Calculated properties

indium gallium selenide In$_2$GaSe$_3$ [C2/m, #12], Si-for-In substitution (next to 1 In and 3 Se), 1/12 substitution by r2SCAN+D3(BJ) => cell parameter a 11.23 angstrom, cell length b 3.958 angstrom, lattice constant c 14.63 angstrom, mean distance between the dopant and its 4 nearest neighbours 2.465 angstrom, change in average atomic volume -1.716 %
Co2Al3 [R-3m] by HSE12 => calculated energy band gap 0.00 eV
platinum palladium silicide PtPdSi [Pnma, #62], neutral Pd monovacancy, supercell of 24 atoms by rMS-RPBEl => D(E) averaged from about 0.4 eV below to about 0.4 eV above E$_F$ 0.217 states/eV per atom
intermetallic Ba$_4$Co$_3$NiGa$_8$ [Cm, #8] by r²SCAN => formation enthalpy -0.31 eV per atom
barium nickel oxide Ba$_3$NiO$_5$ [I4/mcm, #140], F-for-O substitution (next to 6 Ba), 1/20 substitution by r2SCAN+rVV10 (remark: doubtful: it includes the strain energy of another functional's geometry) => substitution energy -3.66 eV
strontium indium iodide SrIn$_2$I$_4$ [C2/m, #12], (100) surface, 12.2 Å thick by HSE => calculated energy band gap 3.14 eV
intermetallic V$_3$CrPt$_{12}$ [Im$\bar{3}$m, #229] by r²SCAN => formation enthalpy -0.49 eV per atom
barium magnesium oxide Ba$_2$MgO$_3$ [C2/c, #15], S-for-O substitution (site 1 of 4), 1/12 substitution by DFT-LDA (remark: doubtful: it includes the strain energy of another functional's geometry) => substitution energy 2.97 eV
intermetallic V$_2$Mo$_5$ [C2/m, #12], (001) surface, 6.8 Å thick by r2SCAN+rVV10+SOC => E$_{vac}$ − E$_F$ 3.82 eV
WSi$_2$C$_3$ [P3m1, #156], Sn-for-C substitution (next to 1 Si and 3 W), 8.33% Sn-doped by MS2 (remark: doubtful: the cells may differ in a second way, such as a distortion that only some of them made, so their differences needn't come from the stated change) => D(E) averaged from about 0.4 eV below to about 0.4 eV above E$_F$ 0.238 states/eV per atom
stishovite (silica) [P4$_2$/mnm, #136] by r²SCAN => volume 7.8 Å³ per atom; vs experimental value: volume = 7.75 Å³/atom (diffraction)
barium strontium chloride Ba$_2$SrCl$_6$ [P$\bar{6}$2m, #189], Se-for-Cl substitution (12-fold site), 1/36 substitution by HSE (remark: doubtful) => maximum spin magnetic moment on a single atom 0.737 Bohr magnetons
ordered Zr$_{0.75}$Ti$_{0.25}$Pd$_3$ [P$\bar{3}$m1, #164] by r²SCAN => formation enthalpy -0.80 eV per atom
intermetallic TiIrZn$_2$ [F$\bar{4}$3m, #216] by r²SCAN => volume 14.3 Å³ per atom
intermetallic Ni$_4$AgAl$_5$ [P4/mmm, #123] by r²SCAN => formation enthalpy -0.55 eV per atom
intermetallic ZrTi$_2$Mo [P4/mmm, #123], W-for-Ti substitution, 1/16 substitution by r2SCAN+D3(BJ) => substitution energy -0.02 eV
strontium indium germanide Sr$_2$In$_7$Ge [P$\bar{4}$m2, #115], neutral In monovacancy (site 3 of 5), supercell of 30 atoms by r²SCAN => D(E) averaged from about 0.4 eV below to about 0.4 eV above E$_F$ 0.365 states/eV per atom
intermetallic SrPd$_2$Ga$_3$ [P6/mmm, #191], Zr-for-Sr substitution, 16.7% Zr-doped by r²SCAN => D(E) averaged from about 0.4 eV below to about 0.4 eV above E$_F$ 0.440 states/eV per atom
intermetallic Co$_4$Ni [Immm, #71], (001) surface, 18.3 Å thick by r²SCAN (remark: doubtful: it includes the strain energy of another functional's geometry) => specific surface energy 2.71 J m-2
tungsten diphosphide [C2/m, #12], Ir-for-W substitution, 1/12 substitution by HSE => substitution energy 0.58 eV
intermetallic Li$_4$BaBi$_2$ [C2/m, #12] by GGA-PBEsol => volume 25.2 Å³ per atom
Ti$_2$Fe$_2$IrRhAl$_2$ [P$\bar{4}$m2, #115] by CAM-B3LYP => calculated maximum gap around the Fermi energy 3.866 eV, calculated HOMO-LUMO energy gap ΔE$_{HL}$ 3.866 eV
hafnium indium gallium nitride Hf$_4$InGaN$_2$ [P$\bar{6}$m2, #187], (11$\bar{2}$0) surface, 8.0 Å thick by r2SCAN+SOC (remark: doubtful) => D(E) averaged from about 0.2 eV below to about 0.2 eV above E$_F$ 0.484 states/eV per atom
Ca2MgCo2 [C2/m] by HISS (remark: doubtful) => volume 24.9 Å³ per atom